r2SCAN predicts that SrPt2SnGe (P4/nmm) has a principal component of the electric field gradient at the strontium site of 1.89 ×10²¹ V/m², a ηQ(Sr) of 0.00, a magnitude of CQ(Sr) of 14.0 MHz, a highest Sr NQR frequency of 2.33 MHz, a principal component of the electric field gradient at the tin site of -13.2 ×10²¹ V/m² and a ηQ(Sn) of 0.00.
r2SCAN+rVV10 gives NH4SbCl6 (C2/c) an average volume per atom of 18 Å³/atom. Measurements on it find a volume of 18.47 Å³/atom (diffraction).
r2SCAN predicts that Mg4Pd9Al24 (P-1) has a number of 4d electrons per palladium atom in filled states of 9.3, an EF-referenced center of mass of the occupied Pd 4d partial DOS of -4.56 eV, a number of 3p electrons per aluminum atom in filled states of 2.3 and an EF-referenced center of mass of the occupied Al 3p partial DOS of -3.70 eV.
HSE06 gives spinel tricobalt tetraselenide a calculated energy band gap of 1.2 eV.
r2SCAN predicts that Ni2RhZnN (P4/mmm) has an average volume per atom of 11 Å³/atom.
r2SCAN predicts that Li2Pb2CuB4O10 (C2/c) has a bulk modulus of 63 GPa.
r2SCAN predicts that BaAl2Si2 (Pnma) has a bulk modulus of 62 GPa.
r2SCAN+rVV10 gives Pr2GeBrCl (P3m1) a conduction-band effective mass of 0.30 m_e.
r2SCAN+U shifted to the HSE06 gap predicts that Li4FeCr3O8 (C2/m) has a direct optical absorption onset E_onset at 1 μm⁻¹ of 3.51 eV, a calculated energy difference ΔE (absorption onset minus band gap) of 0.01 eV, a direct optical absorption onset E_onset at 10 μm⁻¹ of 3.69 eV, a 589 nm absorption coefficient due to k-conserving transitions of 0.00 per μm and an ideal solar conversion efficiency of a 0.5 micron thick PV cell without phonon-assisted absorption of 1.2 %.
r2SCAN predicts that Rh2Au3Zn4 (P-3m1) has a bulk modulus of 160 GPa.
r2SCAN gives BaMg9In2 (I4_1/amd) a calculated energy band gap of 0.0 eV.
HSE06 predicts that CsFe2PdCl8 (C2/m) has a calculated smallest direct band-gap energy Eg,dir of 1.68 eV.
r2SCAN gives Ti2VGa (P4/mmm) a position of the reflectivity dip of 510 nm and a reflectivity at the bottom of the spectral dip of 50 %.
r2SCAN gives L10 Ni2FeGa a nearest-neighbour bond length d(Ni–Fe) of 2.49 angstrom and a nearest-neighbour bond length d(Ni–Ga) of 2.49 angstrom.
r2SCAN shifted to the HSE06 gap predicts that monoclinic gadolinium orthosilicate has a direct optical absorption onset E_onset at 1 μm⁻¹ of 6.68 eV, a calculated energy difference ΔE (absorption onset minus band gap) of 0.18 eV, a direct optical absorption onset E_onset at 10 μm⁻¹ of 6.87 eV, a 589 nm absorption coefficient due to k-conserving transitions of 0.00 per μm and an ideal solar conversion efficiency of a 0.5 micron thick PV cell without phonon-assisted absorption of 0.0 %.
r2SCAN predicts that Y2MgRu3 (P6_3/mmc) has a partial DOS of Y 4d states at EF per eV and Y atom of 0.81 and a partial DOS of Ru 4d states at EF per eV and Ru atom of 0.75.